First-principles data

Within DFT (LDA), InGaSe2 (P-6m2) is found to have a heat of formation of -0.50 eV/atom.
GdGa3O6 (Cm) was studied in DFT-PBE, where its heat of formation equals -2.18 eV/atom.
CsRbCa2Cl6 (cesium rubidium calcium chloride) (P4/mmm) was studied in DFT-PBEsol, where its heat of formation equals -2.33 eV/atom.
the La-Ag compound LaAg2 (P6/mmm) was studied in PET-OMat-S (machine-learned potential), where its heat of formation equals -0.31 eV/atom.
Within DFT-r2SCAN, rocksalt InN (Fm-3m) (remark: doubtful: it includes the strain energy of another functional's geometry) is found to have a heat of formation of 0.08 eV/atom. Experiment gives InN (P63mc) a formation enthalpy of -4.8 kcal/mol (298 K).
ScAlGa2O6 (R3) was studied in DFT-PBEsol, where its heat of formation equals -2.64 eV/atom.
wurtzite GaN (P63mc) was studied in DFT-PBEsol, where its heat of formation equals -0.63 eV/atom. Experiment gives it a formation enthalpy of -160 kJ/mol (298 K, thermochemical tables).
Within DFT (LDA), HfSi4C5 (P3m1) (remark: doubtful: it includes the strain energy of another functional's geometry) is found to have a heat of formation of -0.14 eV/atom.
Within DFT-PBE, WReSe4 (tungsten rhenium selenide) (P-6m2) (remark: doubtful: it includes the strain energy of another functional's geometry) is found to have a heat of formation of -0.29 eV/atom.
Mn4H5 (manganese hydride) (P-42m) was studied in DFT-PBE, where its heat of formation equals 0.09 eV/atom.
Within DFT-PBE, GeBi2Se2Te2 (Imm2) is found to have a heat of formation of -0.14 eV/atom.
Within DFT-r2SCAN, WP (tungsten phosphide) (P63mc) is found to have a heat of formation of 0.15 eV/atom.
MgCdS2 (magnesium cadmium sulfide) (I-42d) was studied in DFT-PBEsol, where its heat of formation equals -1.03 eV/atom.
Cd3MnAs2I2 (P3m1) was studied in MACE-MPA-0 (machine-learned potential), where its heat of formation equals -0.23 eV/atom.
Within DFT-PBEsol, InGaPBi (R3m) is found to have a heat of formation of -0.08 eV/atom.
Within DFT-PBEsol, the Ca-Cu compound CaCu5 (P6/mmm) is found to have a heat of formation of -0.10 eV/atom.
the Co-Cu compound CoCu2 (Fm-3m) was studied in DFT-PBE, where its heat of formation equals 0.66 eV/atom.
Within rVV10, W2SeTe3 (P3m1) is found to have a heat of formation of -0.07 eV/atom.
Cd2Zn3O5 (cadmium zinc oxide) (R3m) was studied in MACE-MPA-0 (machine-learned potential), where its heat of formation equals -1.36 eV/atom.
Within MACE-MPA-0 (machine-learned potential), IrNiGeSi (Pm) is found to have a heat of formation of -0.46 eV/atom.
Within PET-OMat-S (machine-learned potential), AuSb2GaTe5 (P-3m1) (P-3m1 site ordering, fraction of unlike pairs = 0%) (remark: doubtful: it includes the strain energy of another functional's geometry) is found to have a heat of formation of -0.11 eV/atom.
Hf4ZrS2Se8 (P3m1) was studied in optB86b-vdW (remark: doubtful: it includes the strain energy of another functional's geometry), where its heat of formation equals -1.43 eV/atom.
Within DFT-PBEsol, In2AlAs2Sb (P3m1) is found to have a heat of formation of -0.17 eV/atom.
MoSeTe (R3m) was studied in PET-OMat-S+D3(BJ) (machine-learned potential), where its heat of formation equals -0.46 eV/atom.
rock-salt SrSe (Fm-3m) was studied in DFT-PBEsol, where its heat of formation equals -2.07 eV/atom. When it is measured, the formation enthalpy is -387 kJ/mol (cubic).
the Rb-Ag-In compound RbAg4In6 (P-6m2) was studied in SevenNet-l3i5 (machine-learned potential), where its heat of formation equals -0.09 eV/atom.
TaWN2 (tantalum tungsten nitride) (P-3m1) was studied in PW91 (remark: doubtful: it includes the strain energy of another functional's geometry), where its heat of formation equals -0.79 eV/atom.
Within optB86b-vdW, NbSi2CGe2 (Imm2) (remark: doubtful: it includes the strain energy of another functional's geometry) is found to have a heat of formation of 0.26 eV/atom.
CdZnGa4O8 (F-43m) was studied in MACE-MPA-0 (machine-learned potential), where its heat of formation equals -1.85 eV/atom.
Within revPBE, Li3CoF6 (lithium cobalt fluoride) (R-3) (remark: doubtful: it includes the strain energy of another functional's geometry) is found to have a heat of formation of -2.47 eV/atom.
Within PBE+D3, BiSbS2 (P3m1) (remark: doubtful: it includes the strain energy of another functional's geometry) is found to have a heat of formation of -0.28 eV/atom.
Ta2N2PBr (Pc) was studied in DFT-PBEsol (remark: doubtful: it includes the strain energy of another functional's geometry), where its heat of formation equals -0.75 eV/atom.